{"compound": "Ga7Al3", "space_group": "C2/m", "method": "r²SCAN", "shortest interatomic distance d_min [Å]": 2.795}
{"compound": "ZrNbV4Ir2", "space_group": "Pm", "method": "r²SCAN", "D_calc [g/cm^3]": 10.59, "mean nearest-neighbour (NN) spacing [Å]": 2.511, "unit-cell edge length a [Å]": 4.946, "length of lattice vector b [Å]": 4.936, "cell length c [Å]": 4.959, "angle β between the conventional lattice vectors a and c [degrees]": 90.00}
{"compound": "(100) Sr2AlBiO6 surface", "space_group": "I4/m", "system": "8.3 Å thick layer", "method": "HSE", "EA [eV]": 4.93}
{"compound": "V5S8", "space_group": "C2/m", "method": "optB86b-vdW", "DOS within ~0.4 eV of EF [states/eV per atom]": 0.673, "spin polarisation of the electronic states near the Fermi level [%]": 18.30, "highest spin magnetic moment among all atomic sites [Bohr magnetons]": 1.436, "experiment": "ordered moment 1.5 μB (for V, neutron diffraction)"}
{"compound": "(010) eta-AuSn4 surface", "space_group": "Ccce", "system": "5.9 Å thick layer", "method": "GGA-PBEsol", "E_surf [J m-2]": 0.42}
{"compound": "Sc3MoO6", "space_group": "R-3", "system": "hafnium substitutional on scandium, site fraction 1/12", "method": "r²SCAN", "ΔE_sub [eV]": 1.51}
{"compound": "Ti6WO12", "space_group": "R-3", "method": "HSE", "remark": "doubtful: it includes the strain energy of another functional's geometry", "formation energy [eV per atom]": -2.84}
{"compound": "La2NiCu3Si4", "space_group": "P-4m2", "system": "Pt substituting for Cu (site 1 of 3), 1 in 9", "method": "GGA-PBEsol", "DOS within ~0.4 eV of EF [states/eV per atom]": 0.385}
{"compound": "SnGe2Te3", "space_group": "P3m1", "system": "2D form, 2L", "method": "r²SCAN+rVV10", "cleavage energy Ecl [J m-2]": 0.92}
{"compound": "α-cristobalite GeO2", "space_group": "P4_12_12", "system": "neutral germanium vacancy defect, simulation box of 24 atoms", "method": "GW (G0W0@r²SCAN)", "calculated widest DOS gap near the Fermi level EF [eV]": 3.484, "calculated gap between the highest occupied and lowest unoccupied levels [eV]": 3.484, "experiment": "undoped GeO2 (amorphous): optical gap 5.63 eV"}
{"compound": "K2ThAu2Te4", "space_group": "C2/m", "system": "neutral Au-on-Th antisite, 36-atom cell", "method": "HSE", "calculated widest DOS gap near the Fermi level EF [eV]": 0.789, "calculated gap between the highest occupied and lowest unoccupied levels [eV]": 0.000}
{"compound": "IrBr3", "space_group": "C2/m", "method": "rVV10", "average electron effective mass [mₑ]": 0.90}
{"compound": "As2S5", "space_group": "C2/c", "method": "GW (G0W0@r²SCAN)", "calculated widest DOS gap near the Fermi level EF [eV]": 2.425, "calculated gap between the highest occupied and lowest unoccupied levels [eV]": 2.425, "experiment": "As2S5 (amorphous): optical gap 2.2 eV (optical absorption edge)"}
{"compound": "Cu4Al3GaO8", "space_group": "C2/m", "method": "WC", "remark": "doubtful: it includes the strain energy of another functional's geometry", "formation energy [eV per atom]": -1.94}
{"compound": "Au3Ag2Zn2", "space_group": "C2/m", "system": "(001) surface, 18.9 Å film", "method": "MACE-MPA-0 (machine-learned potential)", "E_surf [J m-2]": 0.89}
{"compound": "SrAu2Al2", "space_group": "P4/nmm", "system": "neutral strontium vacancy defect, simulation box of 40 atoms", "method": "GGA-PBEsol", "DOS within ~0.4 eV of EF [states/eV per atom]": 0.492}